Computed values

Calculations on chalcopyrite CuGaS₂ with hybrid DFT (HSE06) yield a calculated min. direct gap of 2.14 eV. In experiments on it, the band gap is 2.4 eV (chalcopyrite).
Calculations on Ho₂HgO₄ (C2/m) with hybrid DFT (HSE06) (remark: 4f levels left out) yield a calculated min. direct gap of 3.89 eV.
Calculations on LiBeF₃ (C2/c) with r2SCAN0 yield a calculated min. direct gap of 12.05 eV, a crystal density of 2.60 g/cm3 and a decomposition energy (negative if stable) of 1 meV atom⁻¹.
Calculations on CsNa₃Se₂ (R3̄m) with hybrid DFT (HSE06) yield a calculated min. direct gap of 2.61 eV.
With r2SCAN+rVV10, we obtain for NaMn2Cd2P3 (R3m) a calculated min. direct gap of 0.47 eV.
Calculations on Cs2PbF6 (P-62m) with HSEsol yield a calculated min. direct gap of 4.29 eV, a crystal density of 6.33 g/cm3 and a decomposition energy (negative if stable) of 142 meV atom⁻¹.
Calculations on NaBa₂Te₃ (C2/m) with hybrid DFT (HSE06) yield a calculated min. direct gap of 1.38 eV.
With hybrid DFT (HSE06), we obtain for RbBe₂F₅ (P321) a calculated min. direct gap of 9.53 eV.
With DFT (r2SCAN), we obtain for Li₂MgF₄ (R3m) a calculated min. direct gap of 7.81 eV.
Calculations on ZnNiFe4O8 (R3m) with DFT (r2SCAN) yield a calculated min. direct gap of 1.23 eV. Experimentally, Ni0.5Zn0.5Fe2O4 (alloy, Fd-3m) has an optical gap of 1.97 eV (ceramic, direct, sintered at 1000 C).
Calculations on NaAg2SbS3 (Cc) with hybrid DFT (HSE06) yield a calculated min. direct gap of 2.22 eV.
Calculations on tetragonal LiYO₂ with DFT (PBE) yield a calculated min. direct gap of 4.24 eV.